How well do first-principles methods describe Ba3GdInS6 (R-3c)?

### Lattice constant a
| source | value | notes |
|---|---|---|
| measured | 12.072 Å | K4CdCl6 type |
| PBE+U | 12.21 Å | calculated |

### Volume
| source | value | notes |
|---|---|---|
| measured | 26.42 Å³/atom | 153 K, diffraction |
| PBE+U | 27.26 Å³/atom | calculated |
| r²SCAN+rVV10 | 26.62 Å³/atom | calculated |

### Lattice constant c
| source | value | notes |
|---|---|---|
| measured | 13.816 Å | 153 K, diffraction |
| PBE+U | 13.95 Å | calculated |